First-principles data

Calculations on tetragonal Rb$_2$MnSbF$_6$ (I4/mmm) with r2SCAN+U shifted to the HSE06 gap yield a static index of refraction (electronic only) of 1.66, a high-frequency dielectric constant ε$_∞$ of 2.74, a refractive index at a wavelength of 589 nm of 1.75, a long-wavelength Δn of 0.032, a birefringence Δn at 589 nm of 0.182 and a direct absorption onset at α = 1 μm⁻¹ of 2.58 eV.
Calculations on Ca2As3 (P2/c) with hybrid DFT (HSE06) yield a calculated minimum vertical gap between the valence and conduction bands of 0.91 eV and a calculated E$_g$^SOC of 0.64 eV.
With r2SCAN+rVV10, we obtain for the 119Sn Mössbauer spectrum of tetragonal CaLa$_2$SnO (P4/mmm) a Sn Mössbauer isomer shift with respect to CaSnO$_3$ or SnO$_2$ of 1.74 mm/s, a ΔE$_Q$(Sn) of 0.47 mm/s, a V$_{zz}$ at the Sn nucleus of -5.64 ×10²¹ V/m² and an electric field gradient asymmetry η at the tin nucleus of 0.00.
With DFT (r2SCAN), we obtain for tetragonal CaLaPd$_5$Sn$_2$ (P4/mmm) a CIELAB lightness L* of 80, a CIE a* of -8, a b* of 3 and a CIELAB chroma C* of 8.
With DFT (r2SCAN), we obtain for monoclinic Ca$_2$Ag$_3$In$_2$ (C2/m) an unscreened free-carrier plasma energy ħω_p of 4.37 eV, a smallest principal Drude plasma energy ħω_p of 2.98 eV, a lowest plasmon excitation energy of 8.98 eV, a localized surface plasmon resonance quality factor −ε$_1$/ε$_2$ at 633 nm of 1.1, a total solar absorptance of an opaque surface of 29 % and a light transmittance τ$_v$ of a 10 nm layer of 36 %.
With DFT (r2SCAN), we obtain for orthorhombic MgAg$_2$Ga$_3$ (Cmmm) an ε$_2$ at 3 eV excluding the intraband (Drude) term of 8.6 and an ε$_2$ at 5 eV excluding the intraband (Drude) term of 2.8.
With DFT (r2SCAN), we obtain for Mg2PdIn2 (I41/amd) an ε$_2$ at 3 eV excluding the intraband (Drude) term of 6.5 and an ε$_2$ at 5 eV excluding the intraband (Drude) term of 2.9.
With r2SCAN + spin-orbit coupling, we obtain for orthorhombic MnPt$_2$Ga$_2$ (Pmmn) a MAE density of 3.22 MJ/m³, a magnetic anisotropy energy (MAE) of 1.6 meV per magnetic atom, a μ₀H_a of 13 T, a magnetic hardness parameter √(K/(μ₀M_s²)) of 3.27, a theoretical maximum energy product of 75 kJ/m³ and a spin magnetisation of 0.62 T.
Calculations on NiAs-type CrSb with DFT (r2SCAN) yield a volume per atom of 20.9 Å³ per atom. In experiments on CrSb (P63/mmc), the volume is 19.88 Å³/atom (diffraction).
With r2SCAN+rVV10, we obtain for trigonal In$_3$SbTe$_2$ (P$\bar{3}$m1) a CIELAB lightness L* of 80, a CIE a* of -6, a b* of -3 and a CIELAB chroma C* of 6.
With DFT (r2SCAN), we obtain for kyanite (Al2SiO5) (P-1) an electron DOS mass m$_{de}$ of 0.42 m₀, a CB effective density of states at 300 K of 6.8e+18 per cm³, an energy difference between the first and second conduction bands of 1.72 eV, an effective mass of holes of 2.7 m₀, a density-of-states mass m$_d$* for holes of 4.6 m₀ and a N$_v$ at 300 K of 2.5e+20 per cm³.
Calculations on KCuPO4 (Pbca) with r2SCAN+U yield a V$_{zz}$ at the K nucleus of -1.82 ×10²¹ V/m², an electric field gradient asymmetry η at the potassium nucleus of 0.87, a size of the K NMR quadrupolar coupling C$_Q$ of 2.66 MHz, a highest K NQR frequency of 1.49 MHz, a V$_{zz}$ at the Cu nucleus of -10.8 ×10²¹ V/m² and an electric field gradient asymmetry η at the copper nucleus of 0.34.